Simulation summary

anisotropic Eliashberg theory in PBEsol gives SrPtAs (space group I4$_{1}$md) a critical temperature within the anisotropic Migdal–Eliashberg formalism of 0.6 K. When SrPtAs (P63/mmc) is measured, the superconducting temperature is 2.4 K (by magnetisation, on a polycrystal).
anisotropic Eliashberg theory in PBEsol predicts that perovskite CaPdH$_{3}$ has a critical temperature within the anisotropic Migdal–Eliashberg formalism of 0.0 K.
anisotropic Eliashberg theory in PBEsol predicts that TaGa3 (space group I4/mmm) has a critical temperature within the anisotropic Migdal–Eliashberg formalism of 0.0 K.
anisotropic Eliashberg theory in PBEsol gives TiMo (space group Cmmm) a critical temperature within the anisotropic Migdal–Eliashberg formalism of 6.9 K. In experiments on Ti0.5Mo0.5 (alloy, β, Im-3m), the superconducting temperature is 1.8 K (polycrystal, quenched from 1100 °C, magnetic).
anisotropic Eliashberg theory in PBEsol predicts that Pd$_{2}$AgAuH$_{2}$ (space group Cmmm) has a critical temperature within the anisotropic Migdal–Eliashberg formalism of 5.5 K.
anisotropic Eliashberg theory in PBEsol gives BaPd5 (space group P6/mmm) a critical temperature within the anisotropic Migdal–Eliashberg formalism of 0.1 K.
anisotropic Eliashberg theory in PBEsol gives BaMgSiH (space group P4/nmm) a critical temperature within the anisotropic Migdal–Eliashberg formalism of 1.3 K.
anisotropic Eliashberg theory in PBEsol gives Ti$_{2}$TaRe (space group I4/mmm) a critical temperature within the anisotropic Migdal–Eliashberg formalism of 7.3 K.
anisotropic Eliashberg theory in PBEsol predicts that Li$_{2}$BC (space group R3m) has a critical temperature within the anisotropic Migdal–Eliashberg formalism of 0.0 K.
anisotropic Eliashberg theory in PBEsol gives PdPt$_{2}$ (space group P6$_{3}$/mmc) a critical temperature within the anisotropic Migdal–Eliashberg formalism of 0.6 K.
anisotropic Eliashberg theory in PBEsol gives OsBe$_{2}$ (space group Fd-3m) a critical temperature within the anisotropic Migdal–Eliashberg formalism of 2.1 K. As measured, OsBe2 (P63/mmc) has a superconducting temperature of 3.07 K.
anisotropic Eliashberg theory in PBEsol gives CaYIr$_{4}$ (space group F-43m) a critical temperature within the anisotropic Migdal–Eliashberg formalism of 10.6 K.
anisotropic Eliashberg theory in PBEsol predicts that NbPdCu$_{4}$ (space group F-43m) has a critical temperature within the anisotropic Migdal–Eliashberg formalism of 2.4 K.
anisotropic Eliashberg theory in PBEsol predicts that LuBe$_{5}$ (space group P6/mmm) has a critical temperature within the anisotropic Migdal–Eliashberg formalism of 0.3 K.
anisotropic Eliashberg theory in PBEsol predicts that ScCuSi (space group P6$_{3}$mc) has a critical temperature within the anisotropic Migdal–Eliashberg formalism of 0.0 K.
anisotropic Eliashberg theory in PBEsol predicts that AcNiSn2 (space group Cmcm) has a critical temperature within the anisotropic Migdal–Eliashberg formalism of 0.0 K.
anisotropic Eliashberg theory in PBEsol gives Ra$_{3}$Mg$_{2}$Hg (space group P4/mmm) a critical temperature within the anisotropic Migdal–Eliashberg formalism of 0.0 K.
anisotropic Eliashberg theory in PBEsol gives AlB2-type lutetium diboride a critical temperature within the anisotropic Migdal–Eliashberg formalism of 0.3 K.
anisotropic Eliashberg theory in PBEsol predicts that TcIrB$_{4}$ (space group Pmm2) has a critical temperature within the anisotropic Migdal–Eliashberg formalism of 6.7 K.
anisotropic Eliashberg theory in PBEsol gives Y4GeS3 (space group R-3m) a critical temperature within the anisotropic Migdal–Eliashberg formalism of 0.1 K.
anisotropic Eliashberg theory in PBEsol predicts that ThIrBeSi$_{2}$ (space group I4mm) has a critical temperature within the anisotropic Migdal–Eliashberg formalism of 0.2 K.
anisotropic Eliashberg theory in PBEsol predicts that Zr4BSe3 (space group R3m) has a critical temperature within the anisotropic Migdal–Eliashberg formalism of 0.3 K.
anisotropic Eliashberg theory in PBEsol predicts that BaAg (space group Pm-3m) has a critical temperature within the anisotropic Migdal–Eliashberg formalism of 0.9 K.
anisotropic Eliashberg theory in PBEsol predicts that LiZrRuSn (space group F-43m) has a critical temperature within the anisotropic Migdal–Eliashberg formalism of 7.1 K.